LaScAl2O6 [P4/mmm] was studied in SevenNet-0 (machine-learned potential) (remark: without LO-TO splitting), where its top optical phonon equals 797 cm⁻¹. Cu2LuMg [#63] was studied in HSE06 (remark: without LO-TO splitting), where its top optical phonon equals 239 cm⁻¹. Br2Cl4CsMnTl [#119] was studied in PET-OMat-S (machine-learned potential) (remark: without LO-TO splitting), where its top optical phonon equals 326 cm⁻¹. Al5FeY3 [#189] was studied in SevenNet-l3i5 (machine-learned potential) (remark: not the ground state; without LO-TO splitting), where its top optical phonon equals 265 cm⁻¹. Within PET-OMat-S (machine-learned potential), In2Al4N3Sb3 [P3m1] (remark: without LO-TO splitting) is found to have a top optical phonon of 788 cm⁻¹. Ag3Pt2 [#139] was studied in MACE-MPA-0 (machine-learned potential) (remark: without LO-TO splitting), where its top optical phonon equals 154 cm⁻¹. Within PBEsol, CdCrRh2 [#123] (remark: without LO-TO splitting) is found to have a top optical phonon of 299 cm⁻¹. Within PET-OMat-S+D3(BJ) (machine-learned potential), ordered GaSe0.5S0.5 [#160] (+2% biaxial strain parallel to (0001), zero out-of-plane strain) (remark: without LO-TO splitting) is found to have a top optical phonon of 315 cm⁻¹. Experimentally, unstrained GaSe0.5S0.5 (alloy, layered hexagonal, P63/mmc) has a highest zone-centre phonon of 340 cm⁻¹ (Raman spectroscopy). Within r²SCAN, Li2O8Ti3Zn [#198] (+1.6% biaxial strain parallel to (001), zero out-of-plane strain) (remark: without LO-TO splitting) is found to have a top optical phonon of 720 cm⁻¹. CuNiY [#51] was studied in LDA (remark: without LO-TO splitting), where its top optical phonon equals 275 cm⁻¹. Ag2Al2NiRu3 [#123] was studied in PET-OMat-S (machine-learned potential) (remark: without LO-TO splitting), where its top optical phonon equals 337 cm⁻¹. Within PET-MAD-S 1.6 (machine-learned potential), SrCdW2O8 [I-4] (remark: without LO-TO splitting) is found to have a top optical phonon of 949 cm⁻¹. NaC9H7O7 [#2] (-1.5% uniaxial deformation along [001]) was studied in r²SCAN+D3(BJ) (remark: without LO-TO splitting), where its top optical phonon equals 3593 cm⁻¹. Within WC, Br2CsH [#140] (remark: without LO-TO splitting) is found to have a top optical phonon of 1148 cm⁻¹. ordered Mo3Sn0.5Ge0.5 [#123] was studied in PET-MAD-S 1.6 (machine-learned potential) (remark: without LO-TO splitting), where its top optical phonon equals 242 cm⁻¹. Within MACE-MPA-0 (machine-learned potential), AlFe4U [#216] (remark: without LO-TO splitting) is found to have a top optical phonon of 296 cm⁻¹. Within r²SCAN+D3(BJ), BrClFH3Sn [#62] (remark: without LO-TO splitting) is found to have a top optical phonon of 2017 cm⁻¹. ordered In0.5Al0.5Sb [#160] (biaxial ε∥ = +2%, (0001) plane) was studied in PBEsol (remark: without LO-TO splitting), where its top optical phonon equals 302 cm⁻¹. Within PBEsol, GeMg2O4 [#227] (remark: without LO-TO splitting) is found to have a top optical phonon of 744 cm⁻¹. Experimentally, it has a highest zone-centre phonon of 777 cm⁻¹ (powder, Raman). CsZnBiBr6 [P-31c] was studied in PET-MAD-S 1.6 (machine-learned potential) (remark: without LO-TO splitting), where its top optical phonon equals 186 cm⁻¹. O2Pu2S [#164] (+1.6% uniaxial deformation along [0001]) was studied in optPBE-vdW (remark: without LO-TO splitting), where its top optical phonon equals 383 cm⁻¹. Al3Cu2Lu [#191] was studied in PET-OMat-S (machine-learned potential) (remark: without LO-TO splitting), where its top optical phonon equals 464 cm⁻¹. CBrN [I4mm] (at 4 GPa) was studied in PET-OMAD-S+D3(BJ) (machine-learned potential) (remark: without LO-TO splitting), where its top optical phonon equals 2224 cm⁻¹. In the lab, CBrN (Pmmn) at ambient pressure shows a highest zone-centre phonon of 2190 cm⁻¹ (polycrystal, 78 K, Raman). Within PBEsol, Lu3Si2Zn4 [#189] (remark: without LO-TO splitting) is found to have a top optical phonon of 320 cm⁻¹. Within PET-OMat-S (machine-learned potential), NiAgPt5 [R3m] (remark: without LO-TO splitting) is found to have a top optical phonon of 234 cm⁻¹. Within PET-OMat-S (machine-learned potential), AlLa2Se6Ti [#225] (remark: without LO-TO splitting) is found to have a top optical phonon of 317 cm⁻¹. Within MACE-MPA-0 (machine-learned potential), AsBCdO5 [#152] (remark: without LO-TO splitting) is found to have a top optical phonon of 1087 cm⁻¹. Ge2Ir2U [#139] (biaxial ε∥ = +2%, (001) plane) was studied in PBEsol (remark: not the ground state; without LO-TO splitting), where its top optical phonon equals 302 cm⁻¹. Within MACE-MPA-0 (machine-learned potential), AlBa2Ni [#160] (remark: without LO-TO splitting) is found to have a top optical phonon of 214 cm⁻¹. HIOSr [#186] was studied in SevenNet-0 (machine-learned potential) (remark: without LO-TO splitting), where its top optical phonon equals 3627 cm⁻¹. MgS2Zr [#194] was studied in PBEsol (remark: without LO-TO splitting), where its top optical phonon equals 414 cm⁻¹. Co6MnMo [#187] was studied in MACE-MPA-0 (machine-learned potential) (remark: without LO-TO splitting), where its top optical phonon equals 236 cm⁻¹.